DFT results

Formula	Symmetry	System	Method	Remark	Result	experiment
BeAg2GeSe4	I-4	-	r2SCAN	-	cell volume per atom 23.0 Å³/atom	-
PtSSe	C2/m	-1.2% biaxial strain in the (100) plane	PET-OMat-S+D3(BJ) (machine-learned potential)	without LO-TO splitting	highest-frequency Γ mode without LO–TO splitting 335 cm^-1	-
La2PtSe	R-3m	-	PBEsol	-	ΔE_f -1.48 eV per atom	-
Ca3Pt2Au	P4/mmm	-	HSE06	-	DOS near E_F (about ±0.2 eV) 0.263 states/eV per atom	-
TaNbWMo	F-43m	-	r2SCAN	-	DOS near E_F (about ±0.2 eV) 0.644 states/eV per atom; avg. Fermi velocity v_F 7.339 10⁵ m/s; G_Hill 72.29 GPa; Hill-averaged Young's modulus 197.2 GPa; stiffness matrix element C11 388.4 GPa; stiffness matrix element C12 168.9 GPa	TaNbWMo (alloy, Im-3m): Young's modulus 220 GPa (296 K, static compression test)
MgCdHgZnO4	Cm	-	r2SCAN	-	ΔE_f -1.45 eV per atom	-
SrAl2Se4	P4/nbm	-	MACE-MPA-0+D3(BJ) (machine-learned potential)	-	ΔE_f -1.29 eV per atom	-
ordered Cs0.75Rb0.25I	Cmmm	-	r2SCAN	-	hole eff. mass (directional harmonic avg.) 1.310 m0	-